CsTe4TlY2 (P-6m2, #187), under biaxial strain of -1.2% in the (0001) plane by DFT-PBEsol -> volume 34.6 Å³/atom
O2Se (Pmc2_1, #26), under biaxial strain of +1% in the (010) plane by rev-vdW-DF2 (remark: doubtful: it relaxed to a cell whose proportions differ from the given one's by over 8%) -> volume 14.4 Å³/atom [measured: unstrained O2Se (P42/mbc): volume 14.58 Å³/atom (139 K, diffraction)]
GeHg6La2Si (Amm2, #38) by DFT-HSE06 -> volume 24.0 Å³/atom
BrClGa2Te2 (P-1, #2), ordering with P-1 symmetry, 50% of pairs unlike by r²SCAN+D4 -> volume 32.3 Å³/atom
AlN3W (Pmc2_1, #26) by DFT-r2SCAN -> volume 12.5 Å³/atom
PbFCl-type BaBrF by DFT-PBEsol -> volume 24.4 Å³/atom [measured: volume 25.20 Å³/atom (diffraction)]
L12 Ir3Ti, at a pressure of 2 GPa by PET-OMat-S (machine-learned potential) -> volume 14.5 Å³/atom [measured: Ir3Ti (Pm-3m) at ambient pressure: volume 14.21 Å³/atom (diffraction)]
PtCuF6 (R-3), at 4 GPa by PET-OMat-S (machine-learned potential) -> volume 11.8 Å³/atom [measured: PtCuF6 (P-1) at ambient pressure: volume 12.28 Å³/atom (diffraction)]
MoO6Sr3 (P2_1/c, #14) by DFT-r2SCAN -> volume 14.8 Å³/atom
Be3CdHg3S7 (R3m), -1% uniaxial strain along [0001] by DFT-PBEsol -> volume 20.1 Å³/atom
Cr5Al2CN2 (R-3m), spins alternating (11-20) planes by DFT-PBEsol -> volume 10.4 Å³/atom
AsBa4Mg4O2P3 (Amm2, #38), under biaxial strain of -1.5% in the (010) plane by DFT-r2SCAN -> volume 22.0 Å³/atom
C6F6 (P2_1/c, #14) by PET-OMat-S+D3(BJ) (machine-learned potential) -> volume 13.1 Å³/atom [measured: C6F6 (I41/a): volume 12.62 Å³/atom (125 K, diffraction)]
Co2Cu3NiSn2 (Pm, #6), -0.5% strain applied along the [001] axis by SevenNet-0 (machine-learned potential) -> volume 13.5 Å³/atom
Al7As6P (R3m, #160), under biaxial strain of +2% in the (0001) plane by PET-MAD-S 1.6 (machine-learned potential) -> volume 23.3 Å³/atom
C6H4S4 (P21/c), at 3 GPa by HSE06+D3(BJ) -> volume 11.6 Å³/atom [measured: C6H4S4 (P21/c) at ambient pressure: volume 13.96 Å³/atom (150 K, diffraction)]